1. VCu2 in Cmcm, keeping the VAu2 lattice: r2SCAN net moment 0.00 μB per atom
2. isoferroplatinum (FePt3): LDA (remark: not the ground state) net moment 1.03 μB per atom [experiment: Fe0.25Pt0.75 (alloy, Fm-3m): saturation moment per atom = 0.94 μB (4.2 K, magnetization)]
3. Gd2Ru3Pt in R-3m: r2SCAN (remark: doubtful) net moment 2.16 μB per atom
4. Cs2KMoBr6 in Fm-3m: OFR2 net moment 0.30 μB per atom
5. 1T-VSe2 in P-3m1, ε_biax = -1.6% in the (0001) plane: rVV10 net moment 0.21 μB per atom
6. MgMn2O3 in C2/m: DD-r2SCANH net moment 0.00 μB per atom
7. NdInO in P4/nmm: PBEsol net moment 1.09 μB per atom
8. NaRhF6 in R-3: BLYP net moment 0.25 μB per atom